DFT results

compound  symmetry  case  method  result  experiment
Sc$_5$NiSi$_2$  Ama2  -  r2SCAN meta-GGA  ΔE$_f$ -0.60 eV per atom  -
CaNi$_3$O$_6$  C2/m  -  r2SCAN+rVV10  atomic volume 11.2 A^3/atom  -
Ba$_6$AsN$_3$  P6$_3$/m  -  HSE06 hybrid DFT  computed electronic band gap 0.54 eV  -
NaFe$_2$F$_6$  P1  start: HSE06  DFT (HSE06)  bandgap of the HSE06 calculation used as input to G0W0 1.66 eV  -
K2CrCl4  Pbam  -  DFT (PBE)  highest magnetic moment on any atom 3.39 Bohr magnetons; saturation magnetisation μ_0M_s 0.24 T; energy of the lowest non-ferromagnetic order relative to the ferromagnetic state 1 meV per magnetic atom  -
NaLaS$_2$  P6$_3$mc  -  r2SCAN+rVV10  atomic volume 25.6 A^3/atom  -
Sc(OH)3  R-3  -  r2SCAN+rVV10  mass per unit volume 2.66 g/cm³; decomposition energy ΔE$_d$ (compound minus competing phases) -6 meV atom⁻¹; cohesive energy (E$_{coh}$) 4.92 eV per atom  Sc(OH)3 (Im-3): density 2.65 g/cm³
CdSeO$_3$  P2$_1$/c  -  r2SCAN meta-GGA  atomic volume 15.8 A^3/atom  volume 15.42 Å³/atom (298 K, diffraction)